DFT results

Cd3Se2Te (P3m1), ε_biax = +2% in the (0001) plane / bond-order (force field) (remark: without LO-TO splitting) / highest phonon wavenumber at q = 0 (without LO–TO splitting): 213 cm-1
Al2PSb (R3m), +2% biaxial strain in (0001), no Poisson relaxation / PBE (remark: without LO-TO splitting) / highest phonon wavenumber at q = 0 (without LO–TO splitting): 396 cm-1
WO3 (P4/nmm), +3% uniaxial strain along [110], other dimensions held / PBE (remark: without LO-TO splitting) / highest phonon wavenumber at q = 0 (without LO–TO splitting): 970 cm-1
Ge5Si (Imm2), +1.5% biaxial strain in (001), no Poisson relaxation / LDA (remark: without LO-TO splitting) / highest phonon wavenumber at q = 0 (without LO–TO splitting): 383 cm-1
RuFeNiSi6 (Imm2) / MACE-MPA-0 (machine-learned potential) (remark: without LO-TO splitting) / highest phonon wavenumber at q = 0 (without LO–TO splitting): 359 cm-1
α-germanium(II) telluride, ε_biax = -1.5% in the (11-20) plane / SevenNet-0 (machine-learned potential) (remark: without LO-TO splitting) / highest phonon wavenumber at q = 0 (without LO–TO splitting): 121 cm-1 [experimental value: unstrained GeTe (rhombohedral ferroelectric, R3m): highest zone-centre phonon = 127 cm⁻¹ (Raman scattering)]
alpha2-GaTi3 / PET-OMat-S (machine-learned potential) (remark: without LO-TO splitting) / highest phonon wavenumber at q = 0 (without LO–TO splitting): 270 cm-1
N8Sc3V3 (P-6) / PET-OMAD-S (machine-learned potential) (remark: without LO-TO splitting) / highest phonon wavenumber at q = 0 (without LO–TO splitting): 951 cm-1
IrO4Ti (Cmmm), [001] axis strained uniaxially by -1% / MACE-MPA-0 (machine-learned potential) (remark: without LO-TO splitting) / highest phonon wavenumber at q = 0 (without LO–TO splitting): 662 cm-1
ClHNa2 (R-3m), ε_biax = -2.4% in the (0001) plane / PBEsol+D3(BJ) (remark: without LO-TO splitting) / highest phonon wavenumber at q = 0 (without LO–TO splitting): 728 cm-1
strontium hafnium oxide (Amm2) / PBEsol (remark: without LO-TO splitting) / highest phonon wavenumber at q = 0 (without LO–TO splitting): 597 cm-1
AlGaSbAs (Pmm2) / PBEsol (remark: without LO-TO splitting) / highest phonon wavenumber at q = 0 (without LO–TO splitting): 342 cm-1
Ba2O6PbZr (Fm-3m) / PBEsol (remark: without LO-TO splitting) / highest phonon wavenumber at q = 0 (without LO–TO splitting): 746 cm-1
MoSe4W (Pmmn), [010] axis strained uniaxially by +1% / PBE+D3(BJ) (remark: without LO-TO splitting) / highest phonon wavenumber at q = 0 (without LO–TO splitting): 338 cm-1
B3 silver monochloride, [110] axis strained uniaxially by +1% / PBE (remark: without LO-TO splitting) / highest phonon wavenumber at q = 0 (without LO–TO splitting): 123 cm-1 [experimental value: unstrained AgCl (Fm-3m): highest zone-centre phonon = 119 cm⁻¹ (25 K, far-infrared reflection)]
Cs2AgPBr6 (P4/mmm) / SevenNet-l3i5 (machine-learned potential) (remark: without LO-TO splitting) / highest phonon wavenumber at q = 0 (without LO–TO splitting): 248 cm-1
magnesium monosulfide (P3m1), ε_biax = +1% in the (0001) plane / PBE (remark: without LO-TO splitting) / highest phonon wavenumber at q = 0 (without LO–TO splitting): 403 cm-1 [experimental value: unstrained MgS (Fm-3m): highest zone-centre phonon = 240 cm⁻¹ (infrared spectroscopy)]
Al2PAs (R3m), at 2 GPa / PBE (remark: without LO-TO splitting) / highest phonon wavenumber at q = 0 (without LO–TO splitting): 421 cm-1
rutile MgF2 (P42/mnm) / PBEsol (remark: without LO-TO splitting) / highest phonon wavenumber at q = 0 (without LO–TO splitting): 507 cm-1 [experimental value: highest zone-centre phonon = 511.2 cm⁻¹ (rutile, single crystal, 300 K, Raman spectroscopy)]
Mg5S2Se3 (I-4m2) / PBE (remark: without LO-TO splitting) / highest phonon wavenumber at q = 0 (without LO–TO splitting): 370 cm-1
Hg4SSeTe2 (R3m) / Stillinger-Weber (force field) (remark: without LO-TO splitting) / highest phonon wavenumber at q = 0 (without LO–TO splitting): 323 cm-1
Hf2Ti2Si3Ge (Pm) / PET-MAD-S 1.6 (machine-learned potential) (remark: without LO-TO splitting) / highest phonon wavenumber at q = 0 (without LO–TO splitting): 428 cm-1
GeSi6Sn (P-42m) / SevenNet-l3i5 (machine-learned potential) (remark: without LO-TO splitting) / highest phonon wavenumber at q = 0 (without LO–TO splitting): 438 cm-1
S5SeSn3 (P3m1) / PET-OMAD-S+D3(BJ) (machine-learned potential) (remark: without LO-TO splitting) / highest phonon wavenumber at q = 0 (without LO–TO splitting): 348 cm-1